DFT results

Calculations on Ta substituting for Ti in CaPd3Ti4O12 (space group Im-3) (1 in 8) with PBEsol+U yield a computed largest energy gap near the Fermi level of 0.628 eV and a computed ε(lowest unoccupied) − ε(highest occupied) of 0.000 eV.

With LDA, we obtain for Cl incorporated on the F sublattice (Cl_F) (site 3 of 3) in Ge₂ZrF₈ (space group C2/m) (1/32 substitution) (remark: doubtful: the cells may differ in a second way, such as a distortion that only some of them made, so their differences needn't come from the stated change) a computed largest energy gap near the Fermi level of 4.123 eV and a computed ε(lowest unoccupied) − ε(highest occupied) of 4.123 eV.

With HSE06, we obtain for a neutral native As interstitial (Asᵢ) in ordered Ga₀.₂₅Al₀.₇₅As (space group Cm) (cell size N_atoms = 32) a computed largest energy gap near the Fermi level of 0.680 eV, a computed ε(lowest unoccupied) − ε(highest occupied) of 0.680 eV, a total spin moment ms of the cell of 1 μ_B and a largest atomic spin magnetic moment of 0.319 μ_B. When undoped Ga0.25Al0.75As (alloy, F-43m) is measured, the band gap is 2.0 eV (300 K, indirect, Schottky barrier photoresponse).

Calculations on N incorporated on the O sublattice (N_O) (next to 3 Mg and 1 Ti) in inverse spinel magnesium orthotitanate (space group Imma) (1/16 substitution) with B3LYP (remark: doubtful: the run may have ended in a false, metastable or unconverged electronic or spin state) yield a computed largest energy gap near the Fermi level of 1.675 eV and a computed ε(lowest unoccupied) − ε(highest occupied) of 0.000 eV.

With HSE06, we obtain for SrPbSn₂O₆ (space group Imm2) a computed largest energy gap near the Fermi level of 2.800 eV and a computed ε(lowest unoccupied) − ε(highest occupied) of 2.800 eV.

Calculations on a neutral Cl-site vacancy (V_Cl) (next to 6 Cs) in Cs₃MnCl₅ (space group I4/mcm) (cell size N_atoms = 36) with PBEsol yield a computed largest energy gap near the Fermi level of 2.570 eV and a computed ε(lowest unoccupied) − ε(highest occupied) of 0.000 eV.

With HSE06, we obtain for Au substituting for Ge in Sr2GeO4 (space group P21/c) (1 in 4) a computed largest energy gap near the Fermi level of 2.002 eV, a computed ε(lowest unoccupied) − ε(highest occupied) of 1.429 eV, a total spin moment ms of the cell of 1 μ_B and a largest atomic spin magnetic moment of 0.357 μ_B.

With LC-ωPBE, we obtain for a neutral Se-site vacancy (V_Se) (site 1 of 7) in ordered Pb₃SnSe₃.₅Te₀.₅ (space group Pm) (cell size N_atoms = 32) a computed largest energy gap near the Fermi level of 4.724 eV and a computed ε(lowest unoccupied) − ε(highest occupied) of 4.724 eV.

Calculations on a neutral Al-on-In antisite (Al_In) in ordered In₀.₂₅Al₀.₇₅N (space group P2₁) (cell size N_atoms = 32) with DD-PBE0 yield a computed largest energy gap near the Fermi level of 4.418 eV and a computed ε(lowest unoccupied) − ε(highest occupied) of 4.418 eV.

Calculations on a neutral Se-site vacancy (V_Se) (site 3 of 3) in CsAgPSe₃ (space group P2₁/c) (cell size N_atoms = 24) with HSE06 yield a computed largest energy gap near the Fermi level of 2.665 eV and a computed ε(lowest unoccupied) − ε(highest occupied) of 2.665 eV. Experimentally, undoped CsAgPSe3 (P21/c) has a band gap of 2.55 eV (powder, 295 K, diffuse reflectance).

With HISS, we obtain for InGa₄BAs₆ (space group P-4m2) a computed largest energy gap near the Fermi level of 1.272 eV and a computed ε(lowest unoccupied) − ε(highest occupied) of 1.272 eV.

With SOGGA, we obtain for a neutral Ag-on-I antisite (site 2 of 2) in AgGaBr2I2 (space group P1) (30-atom cell) a computed largest energy gap near the Fermi level of 2.229 eV and a computed ε(lowest unoccupied) − ε(highest occupied) of 2.229 eV.

Calculations on As substituting for S in NaBaAgSnS4 (space group I-4) (6.25% As) with HSE06 yield a computed largest energy gap near the Fermi level of 1.147 eV, a computed ε(lowest unoccupied) − ε(highest occupied) of 0.914 eV, a total spin moment ms of the cell of 1 μ_B and a largest atomic spin magnetic moment of 0.306 μ_B.

Calculations on a neutral Ru vacancy in Sr2GdRuO6 (space group P21/c) (40-atom cell) with HISS (remark: not the ground state; doubtful) yield a computed largest energy gap near the Fermi level of 0.739 eV, a computed ε(lowest unoccupied) − ε(highest occupied) of 0.225 eV, a total spin moment ms of the cell of 32 μ_B and a largest atomic spin magnetic moment of 6.830 μ_B.

Calculations on Fe substituting for Si in Ag2SiS3 (space group Cmc21) (1 in 6) with HSE06 (remark: doubtful: the moment doesn't fit the electron count, so bands are partly filled on this k-mesh) yield a computed largest energy gap near the Fermi level of 1.620 eV, a computed ε(lowest unoccupied) − ε(highest occupied) of 0.000 eV, a total spin moment ms of the cell of 4.506 μ_B and a largest atomic spin magnetic moment of 3.751 μ_B.

With r²SCAN, we obtain for Na₂H₂Ni₃P₂O₁₀ (space group P-1) a computed largest energy gap near the Fermi level of 2.581 eV and a computed ε(lowest unoccupied) − ε(highest occupied) of 2.581 eV.

With GW (G0W0@r2SCAN), we obtain for Sb incorporated on the Te sublattice (Sb_Te) (site 2 of 2) in ordered BaSe₀.₂₅Te₀.₇₅ (space group Pmmm) (1/12 substitution) a computed largest energy gap near the Fermi level of 1.070 eV.

With HLE17, we obtain for YAP (yttrium orthoaluminate) a computed largest energy gap near the Fermi level of 6.236 eV and a computed ε(lowest unoccupied) − ε(highest occupied) of 6.236 eV.

Calculations on MgCu₂P₂O₈ (space group C2) with HSE06 (remark: doubtful) yield a computed largest energy gap near the Fermi level of 3.599 eV.

With HISS, we obtain for Al incorporated on the In sublattice (Al_In) (site 1 of 2) in ordered In₀.₅Ga₀.₅As (space group Pmm2) (1/6 substitution) a computed largest energy gap near the Fermi level of 1.348 eV and a computed ε(lowest unoccupied) − ε(highest occupied) of 1.348 eV. In the lab, undoped In0.5Ga0.5As (alloy, F-43m) shows a band gap of 0.81 eV.

Calculations on wurtzite aluminum arsenide (space group P6₃mc) with TPSS yield a computed largest energy gap near the Fermi level of 1.850 eV and a computed ε(lowest unoccupied) − ε(highest occupied) of 1.850 eV. Experimentally, AlAs (zincblende, F-43m) has a band gap of 2.15 eV (300 K, indirect).

Calculations on MgCd₃Zn₂O₆ (space group R3) with r2SCAN0 yield a computed largest energy gap near the Fermi level of 2.801 eV and a computed ε(lowest unoccupied) − ε(highest occupied) of 2.801 eV.

With TASK, we obtain for Au substituting for Sn in SnSb2Te4 (space group R-3m) (1 in 4) a computed largest energy gap near the Fermi level of 0.330 eV and a computed ε(lowest unoccupied) − ε(highest occupied) of 0.000 eV.

Calculations on ordered GeS₀.₅Se₁.₅ (space group Cm) with N12-SX yield a computed largest energy gap near the Fermi level of 2.165 eV and a computed ε(lowest unoccupied) − ε(highest occupied) of 2.165 eV.

Calculations on As incorporated on the S sublattice (As_S) (site 1 of 4) in SnPtS₄ (space group P-3m1) (1/24 substitution) with TASK yield a computed largest energy gap near the Fermi level of 0.978 eV and a computed ε(lowest unoccupied) − ε(highest occupied) of 0.000 eV.

With HSE06, we obtain for Al6As5Sb (space group P-4m2) a computed largest energy gap near the Fermi level of 1.725 eV and a computed ε(lowest unoccupied) − ε(highest occupied) of 1.725 eV.

With evGW@r2SCAN, we obtain for Se substituting for Te (site 1 of 2) in MgCdTe2 (space group Pmc21) (6.25% Se) a computed largest energy gap near the Fermi level of 2.834 eV and a computed ε(lowest unoccupied) − ε(highest occupied) of 2.834 eV.

With HSE06+SOC, we obtain for indium nitride (InN) a computed largest energy gap near the Fermi level of 0.824 eV and a computed ε(lowest unoccupied) − ε(highest occupied) of 0.824 eV. Experimentally, it has a band gap of 0.67 eV (direct).

With HSE06, we obtain for a neutral Cu-on-Cr antisite (Cu_Cr) in cuprous chromite (CuCrO₂) (space group C2/m) (cell size N_atoms = 32) (remark: doubtful) a computed largest energy gap near the Fermi level of 2.084 eV, a computed ε(lowest unoccupied) − ε(highest occupied) of 0.000 eV, a total spin moment ms of the cell of 3 μ_B and a largest atomic spin magnetic moment of 2.838 μ_B. When undoped CuCrO2 (R-3m) is measured, the band gap is 3.2 eV.

With HSE06, we obtain for Au incorporated on the Cd sublattice (Au_Cd) (site 1 of 7) in ordered Cd₀.₈₇₅Hg₀.₁₂₅Se₀.₈₇₅Te₀.₁₂₅ (space group P3m1) (1/21 substitution) a computed largest energy gap near the Fermi level of 0.652 eV and a computed ε(lowest unoccupied) − ε(highest occupied) of 0.000 eV.

Calculations on gamma-H₂CdO₂ with GW (G0W0@HSE06) yield a computed largest energy gap near the Fermi level of 4.182 eV and a computed ε(lowest unoccupied) − ε(highest occupied) of 4.182 eV. In experiments on H2CdO2 (P-3m1), the band gap is 4.45 eV (nanostructure, 40 nm, optical absorption).

With r²SCAN, we obtain for Cr incorporated on the Cu sublattice (Cr_Cu) in chalcopyrite copper gallium telluride (1/10 substitution) a computed largest energy gap near the Fermi level of 0.409 eV and a computed ε(lowest unoccupied) − ε(highest occupied) of 0.409 eV. In the lab, undoped CuGaTe2 (chalcopyrite, I-42d) shows a band gap of 1.23 eV.